Simulation summary

[r2SCAN+U] HfV3O6 [P1]: calculated VBM–CBM gap = 0.53 eV
[DFT (PBEsol)] rock-salt LuTe [Fm-3m]: calculated VBM–CBM gap = 0.00 eV
[HSE06 hybrid DFT] NdNOF₄ [P2₁/m, monoclinic] (remark: 4f levels left out): calculated VBM–CBM gap = 4.90 eV
[r2SCAN meta-GGA] lanthanum copper oxysulfide [P4/nmm, tetragonal]: calculated VBM–CBM gap = 1.93 eV; vs measured: band gap = 3.14 eV (tetragonal layered LaCuOS-type, powder, optical absorption edge)
[an optimally tuned hybrid with spin-orbit coupling] In₄LaRbI₈ [I-4, tetragonal]: calculated VBM–CBM gap = 3.29 eV
[r2SCAN meta-GGA] In₃GeO₆ [R-3, rhombohedral]: calculated VBM–CBM gap = 0.00 eV
[r2SCAN+rVV10] La₂TeBr₂ [R-3m, rhombohedral]: calculated VBM–CBM gap = 0.00 eV
[DD-r2SCANH with spin-orbit coupling] AlGaLiAsTe₂ [Cmc2₁, orthorhombic]: calculated VBM–CBM gap = 1.83 eV